Calculations on CaMg$_2$Bi$_2$ (P$\bar{3}$m1) with PET-OMAD-S (machine-learned potential) yield a second-order elastic constant C$_{44}$ of 25.96 GPa, a Hill-averaged Poisson ratio of 0.225, a longitudinal acoustic velocity (polycrystalline average) of 3.430 km s⁻¹, a transverse elastic wave velocity in the polycrystal of 2.043 km s⁻¹ and a Debye temperature Θ$_D$ from the average sound velocity of 218.1 K.
With PET-OMAD-S (machine-learned potential), we obtain for SnPb$_5$Ge$_6$ (P$\bar{4}$m2) a second-order elastic constant C$_{44}$ of 19.83 GPa.
With r2SCAN, we obtain for body-centered cubic Rb a second-order elastic constant C$_{44}$ of 1.87 GPa and a Hill-averaged Poisson ratio of 0.332. In experiments on it, the C44 is 1.71 GPa (cubic, single crystal, 170 K) and the Poisson's ratio is 0.292 (bcc).
With SevenNet-l3i5 (machine-learned potential), we obtain for Ba$_2$RuTaO$_6$ (P4/mmm) a second-order elastic constant C$_{44}$ of 73.31 GPa, a Hill-averaged Poisson ratio of 0.298, a longitudinal acoustic velocity (polycrystalline average) of 5.770 km s⁻¹, a transverse elastic wave velocity in the polycrystal of 3.097 km s⁻¹ and a Debye temperature Θ$_D$ from the average sound velocity of 429.2 K.
With PET-MAD-S 1.6 (machine-learned potential), we obtain for Zr$_5$SiN$_8$ (R$\bar{3}$m) a second-order elastic constant C$_{44}$ of 59.02 GPa, a Hill-averaged Poisson ratio of 0.320, a longitudinal acoustic velocity (polycrystalline average) of 7.597 km s⁻¹, a transverse elastic wave velocity in the polycrystal of 3.906 km s⁻¹ and a Debye temperature Θ$_D$ from the average sound velocity of 558.4 K.
Calculations on Au with PBE yield a second-order elastic constant C$_{44}$ of 29.33 GPa, a Hill-averaged Poisson ratio of 0.433, a longitudinal acoustic velocity (polycrystalline average) of 3.080 km s⁻¹, a transverse elastic wave velocity in the polycrystal of 1.061 km s⁻¹ and a Debye temperature Θ$_D$ from the average sound velocity of 137.4 K. Experimentally, it has a C44 of 42 GPa (cubic, single crystal, 296.5 K), a Poisson's ratio of 0.44 (fcc), a longitudinal speed of sound of 3280 m/s, a transverse speed of sound of 1.2 km/s (polycrystal, 295 K) and a Debye temperature of 165 K (fcc, 0 K, calorimetric).
Calculations on Be2TaVC2 (P-6m2) with MACE-MPA-0 (machine-learned potential) yield a second-order elastic constant C$_{44}$ of 234.7 GPa, a Hill-averaged Poisson ratio of 0.211, a longitudinal acoustic velocity (polycrystalline average) of 8.110 km s⁻¹, a transverse elastic wave velocity in the polycrystal of 4.910 km s⁻¹ and a Debye temperature Θ$_D$ from the average sound velocity of 792.2 K.
With EAM (force field), we obtain for Fe$_9$NiPd$_2$ (P4/mmm) (remark: doubtful: it relaxed to a cell whose proportions differ from the given one's by over 8%) a second-order elastic constant C$_{44}$ of 107.5 GPa, a Hill-averaged Poisson ratio of 0.327, a longitudinal acoustic velocity (polycrystalline average) of 5.468 km s⁻¹, a transverse elastic wave velocity in the polycrystal of 2.773 km s⁻¹ and a Debye temperature Θ$_D$ from the average sound velocity of 402.9 K.
Calculations on YInO3 (R32) with SevenNet-l3i5+D3(BJ) (machine-learned potential) yield a second-order elastic constant C$_{44}$ of 56.66 GPa, a Hill-averaged Poisson ratio of 0.331, a longitudinal acoustic velocity (polycrystalline average) of 6.052 km s⁻¹, a transverse elastic wave velocity in the polycrystal of 3.042 km s⁻¹ and a Debye temperature Θ$_D$ from the average sound velocity of 422.6 K.
Calculations on Pd with PBE yield a second-order elastic constant C$_{44}$ of 63.40 GPa, a Hill-averaged Poisson ratio of 0.383, a longitudinal acoustic velocity (polycrystalline average) of 4.430 km s⁻¹, a transverse elastic wave velocity in the polycrystal of 1.928 km s⁻¹ and a Debye temperature Θ$_D$ from the average sound velocity of 261.1 K. Measurements on it find a C44 of 71.7 GPa (at room temperature, on a single crystal), a Poisson's ratio of 0.39 (fcc, 298 K, annealed), a longitudinal speed of sound of 4.599 km/s (298 K, quasi-isotropic), a transverse speed of sound of 1900 m/s (fcc) and a Debye temperature of 273 K.
With PBE, we obtain for ordered Ge$_{0.9}$Sn$_{0.1}$ (R3m) a second-order elastic constant C$_{44}$ of 35.21 GPa, a Hill-averaged Poisson ratio of 0.220, a theoretical Vickers hardness (H$_v$, empirical model) of 5.725 GPa, a longitudinal acoustic velocity (polycrystalline average) of 4.566 km s⁻¹, a transverse elastic wave velocity in the polycrystal of 2.736 km s⁻¹ and a Debye temperature Θ$_D$ from the average sound velocity of 306.9 K.
With PET-MAD-S 1.6 (machine-learned potential), we obtain for wurtzite HgS (P63mc) a second-order elastic constant C$_{44}$ of 10.44 GPa, a Hill-averaged Poisson ratio of 0.390, a longitudinal acoustic velocity (polycrystalline average) of 3.104 km s⁻¹, a transverse elastic wave velocity in the polycrystal of 1.318 km s⁻¹ and a Debye temperature Θ$_D$ from the average sound velocity of 149.4 K. Measurements on HgS (cinnabar, P3121) find a longitudinal speed of sound of 2.4 km/s and a transverse speed of sound of 1.27 km/s. Measurements on HgS (phase not stated) find a Debye temperature of 152 K (calorimetric, extrapolated to 0 K).
Calculations on ZrSiSe (P4/nmm) (on the lattice of ZrSiS) with PBEsol yield a second-order elastic constant C$_{44}$ of 111.2 GPa, a Hill-averaged Poisson ratio of 0.242, a longitudinal acoustic velocity (polycrystalline average) of 6.988 km s⁻¹, a transverse elastic wave velocity in the polycrystal of 4.078 km s⁻¹ and a Debye temperature Θ$_D$ from the average sound velocity of 528.1 K.
Calculations on WCuAl$_{10}$ (R$\bar{3}$) with PET-OMat-S (machine-learned potential) yield a second-order elastic constant C$_{44}$ of 20.28 GPa, a Hill-averaged Poisson ratio of 0.365, a longitudinal acoustic velocity (polycrystalline average) of 5.621 km s⁻¹, a transverse elastic wave velocity in the polycrystal of 2.593 km s⁻¹ and a Debye temperature Θ$_D$ from the average sound velocity of 347.3 K.
With EAM (force field), we obtain for TiMo$_3$ (R$\bar{3}$m) a second-order elastic constant C$_{44}$ of 98.60 GPa, a Hill-averaged Poisson ratio of 0.295, a longitudinal acoustic velocity (polycrystalline average) of 6.324 km s⁻¹, a transverse elastic wave velocity in the polycrystal of 3.412 km s⁻¹ and a Debye temperature Θ$_D$ from the average sound velocity of 450.0 K.
With PBE, we obtain for WZ InAs a second-order elastic constant C$_{44}$ of 20.24 GPa.
Calculations on KGdCo2O6 (P4/mmm) with MACE-MPA-0 (machine-learned potential) yield a second-order elastic constant C$_{44}$ of 86.01 GPa, a Hill-averaged Poisson ratio of 0.305, a longitudinal acoustic velocity (polycrystalline average) of 6.136 km s⁻¹, a transverse elastic wave velocity in the polycrystal of 3.250 km s⁻¹ and a Debye temperature Θ$_D$ from the average sound velocity of 484.8 K.
Calculations on Mn (Fm$\bar{3}$m) with PBEsol yield a second-order elastic constant C$_{44}$ of 193.8 GPa.
Calculations on LaYAl$_2$O$_6$ (P$\bar{3}$m1) with SevenNet-0 (machine-learned potential) yield a second-order elastic constant C$_{44}$ of 106.6 GPa, a Hill-averaged Poisson ratio of 0.355, a longitudinal acoustic velocity (polycrystalline average) of 6.803 km s⁻¹, a transverse elastic wave velocity in the polycrystal of 3.228 km s⁻¹ and a Debye temperature Θ$_D$ from the average sound velocity of 460.7 K.
Calculations on Sn2SSe (R-3m) with PBE yield a second-order elastic constant C$_{44}$ of 43.57 GPa, a Hill-averaged Poisson ratio of 0.256, a longitudinal acoustic velocity (polycrystalline average) of 4.062 km s⁻¹, a transverse elastic wave velocity in the polycrystal of 2.325 km s⁻¹ and a Debye temperature Θ$_D$ from the average sound velocity of 258.3 K.
With PBEsol, we obtain for Sn3SSe2 (P-3m1) (on the lattice of Pb3SSe2) (remark: doubtful) a second-order elastic constant C$_{44}$ of 38.28 GPa, a Hill-averaged Poisson ratio of 0.219, a longitudinal acoustic velocity (polycrystalline average) of 3.777 km s⁻¹, a transverse elastic wave velocity in the polycrystal of 2.265 km s⁻¹ and a Debye temperature Θ$_D$ from the average sound velocity of 247.3 K.
Calculations on NiCoSn$_2$ (P6/mmm) with MACE-MPA-0 (machine-learned potential) yield a second-order elastic constant C$_{44}$ of 58.26 GPa.
With PBEsol, we obtain for L12 Pt$_3$Ga a second-order elastic constant C$_{44}$ of 112.5 GPa, a Hill-averaged Poisson ratio of 0.332, a longitudinal acoustic velocity (polycrystalline average) of 4.513 km s⁻¹, a transverse elastic wave velocity in the polycrystal of 2.263 km s⁻¹ and a Debye temperature Θ$_D$ from the average sound velocity of 308.5 K.
Calculations on ordered AlTe$_{0.25}$Se$_{0.5}$S$_{0.25}$ (P3m1) with PET-MAD-S 1.6+D3(BJ) (machine-learned potential) yield a second-order elastic constant C$_{44}$ of 7.94 GPa.
Calculations on Al$_4$TiC$_4$ (P$\bar{3}$m1) with SevenNet-l3i5 (machine-learned potential) yield a second-order elastic constant C$_{44}$ of 108.2 GPa, a Hill-averaged Poisson ratio of 0.232, a longitudinal acoustic velocity (polycrystalline average) of 9.713 km s⁻¹, a transverse elastic wave velocity in the polycrystal of 5.735 km s⁻¹ and a Debye temperature Θ$_D$ from the average sound velocity of 843.2 K.
Calculations on KClF$_4$ (I4/mcm) with PET-MAD-S 1.6 (machine-learned potential) yield a second-order elastic constant C$_{44}$ of 9.94 GPa, a Hill-averaged Poisson ratio of 0.330, a longitudinal acoustic velocity (polycrystalline average) of 3.682 km s⁻¹, a transverse elastic wave velocity in the polycrystal of 1.854 km s⁻¹ and a Debye temperature Θ$_D$ from the average sound velocity of 242.0 K.
Calculations on Nb5CN4 (R-3m) with PET-MAD-S 1.6 (machine-learned potential) yield a second-order elastic constant C$_{44}$ of 144.4 GPa, a Hill-averaged Poisson ratio of 0.352, a longitudinal acoustic velocity (polycrystalline average) of 6.970 km s⁻¹, a transverse elastic wave velocity in the polycrystal of 3.330 km s⁻¹ and a Debye temperature Θ$_D$ from the average sound velocity of 501.6 K.
Calculations on ordered Sn$_{0.25}$Si$_{0.25}$Ge$_{0.5}$ (P$\bar{4}$m2) with PBEsol yield a second-order elastic constant C$_{44}$ of 49.41 GPa.
With EAM (force field), we obtain for TiTa6 (R-3) a second-order elastic constant C$_{44}$ of 54.41 GPa.
Calculations on Zn2NI (P3m1) with PET-OMAD-S+D3(BJ) (machine-learned potential) yield a second-order elastic constant C$_{44}$ of 0.41 GPa and a Hill-averaged Poisson ratio of 0.387.
With MACE-MPA-0 (machine-learned potential), we obtain for Ti$_7$Ru$_3$Al$_4$ (P4mm) a second-order elastic constant C$_{44}$ of 78.93 GPa.
Calculations on Hf2TiS3Se3 (P3m1) with MACE-MPA-0+D3(BJ) (machine-learned potential) yield a second-order elastic constant C$_{44}$ of 8.77 GPa.